CSiO4 [I41md] (+1.2% uniaxial strain parallel to [110]) was studied in HSE06@PBE, where its calculated smallest direct gap equals 7.054 eV. Experimentally, unstrained Li3TaO4 (alloy, Fm-3m) has a smallest direct gap of 4.95 eV (diffuse reflectance). Li3TaO4 (lithium orthotantalate) [Pmn21] (+0.5% uniaxial strain parallel to [001]) was studied in r2SCAN, where its calculated smallest direct gap equals 6.238 eV. CdHgZn2S4 [P3m1] was studied in HSE06@PBE, where its calculated smallest direct gap equals 1.654 eV. When Cd4HgTe5 (alloy, F-43m) is measured, the band gap is 1.05 eV (300 K, optical transmission). Cd4HgTe5 [I-4] was studied in PBE, where its calculated smallest direct gap equals 0.448 eV.